DFT results

## ordered Cs$_{0.5}$RbNa$_{1.5}$Bi (#166)
MACE-MPA-0 (machine-learned potential) results
VRH shear modulus G: 5.22 GPa
E$_{Hill}$: 13.68 GPa
elastic stiffness coefficient c$_{11}$: 17.99 GPa
elastic stiffness coefficient c$_{12}$: 6.39 GPa
elastic stiffness coefficient c$_{13}$: 9.04 GPa
elastic stiffness coefficient c$_{33}$: 26.30 GPa

## Ta2V2CN (Imm2)
GGA-PBEsol results
average volume per atom: 12 A^3/atom

## ordered GaTe$_{0.5}$Se$_{0.5}$ (#160)
r²SCAN+D3(BJ) results
direction-averaged hole mass m$_h$ (harmonic mean): 0.272 m_e

## HfMnCoRh (F-43m)
r²SCAN results
E$_f$: -0.6 eV per atom

## Mg$_6$S$_5$Se (#12)
PET-OMAD-S (machine-learned potential) results
E$_f$: -1.5 eV per atom

## Rh (#194), under biaxial strain of +2% in the (0001) plane, other dimensions fixed
r²SCAN+SOC results
near-Fermi-level density of states (DOS, window half-width ≈ 0.2 eV): 1.549 states/eV per atom
mean magnitude of the group velocity on the Fermi surface: 3.876 10⁵ m/s
total energy per atom referenced to zero strain: 21.64 meV atom⁻¹
mean biaxial stress (tension positive): 11.77 GPa

## ordered Hg$_{0.25}$Zn$_{0.75}$S (#8), at a pressure of 0.5 GPa
HSE results
largest Hg–ligand distance in the first coordination shell: 2.520 Å
volumetric strain: -0.703 %

## NbSn2PtS8 (P2/m)
HSE06+D3(BJ) results
near-Fermi-level density of states (DOS, window half-width ≈ 0.4 eV): 0.214 states/eV per atom

## SrAl2SnO6 (R3)
GGA-PBEsol results
remark: doubtful
direction-averaged hole mass m$_h$ (harmonic mean): 2.175 m_e

## V$_2$Sn (#139), at a pressure of 6 GPa
MACE-MPA-0 (machine-learned potential) results
min. optical phonon freq. at Γ (imag. as negative): 172.8 cm-1

## TiCuPt (#194), lattice fixed to that of TiIrPt
LDA results
theoretical energy band gap: 0.0 eV

## HfGeO4 (Pmmm)
r²SCAN results
electron band mass: 0.31 m_e

## cubic AlSb, under biaxial strain of +2.4% in the (110) plane, other dimensions fixed
HSE results
theoretical energy band gap: 1.6 eV
observed: unstrained AlSb (sphalerite, F-43m): band gap = 1.58 eV (300 K, indirect)

## TiSe (#194)
LDA results
average volume per atom: 17 A^3/atom
observed: volume = 17.06 Å³/atom (diffraction)

## Sn$_2$Ge$_9$Pb (#156)
SevenNet-0 (machine-learned potential) results
remark: without LO-TO splitting
highest Γ-point phonon frequency: 205 cm-1

## Ti$_6$ZrMoC$_4$ (#160)
SevenNet-l3i5 (machine-learned potential) results
elastic stiffness coefficient c$_{44}$: 60.55 GPa
Hill-averaged Poisson ratio: 0.303
longitudinal wave speed c$_L$ in a polycrystal: 6.282 km s⁻¹
transverse wave speed c$_T$ in a polycrystalline solid: 3.341 km s⁻¹
Debye temperature from elastic wave velocities: 464.9 K

## D022 VNi$_3$, (001)-plane biaxial strain: +1.5%
HSE results
remark: without LO-TO splitting
highest Γ-point phonon frequency: 270 cm-1

## Rb$_2$KTlI$_4$ (#10)
GGA-PBEsol results
theoretical smallest direct gap: 3.360 eV

## ZrTaNb$_2$N$_4$ (#99)
HSE results
near-Fermi-level density of states (DOS, window half-width ≈ 0.2 eV): 0.346 states/eV per atom

## C$_2$Cl$_4$S$_2$ (#14)
r²SCAN+D3(BJ) results
remark: without LO-TO splitting
highest Γ-point phonon frequency: 835 cm-1

## Na$_6$H$_4$IBr (#12)
GGA-PBEsol results
bulk elastic modulus: 19 GPa

## CaCu$_4$As$_2$ (#166), under +2.25% shear between [0001] and [1$\bar{1}$00]
HSE results
near-Fermi-level density of states (DOS, window half-width ≈ 0.2 eV): 0.114 states/eV per atom
total energy per atom referenced to zero strain: 0.512 meV atom⁻¹
τ: 0.477 GPa

## Ti$_4$Ta$_3$VMn$_2$ (#38)
GGA-PBEsol results
bulk elastic modulus: 173 GPa

## ordered In$_{0.5}$Ga$_{0.5}$As (#156)
r²SCAN results
remark: doubtful: the gap is so narrow that the bands may be crossed or inverted
theoretical energy band gap: 0.1 eV
observed: In0.5Ga0.5As (alloy, F-43m): band gap = 0.75 eV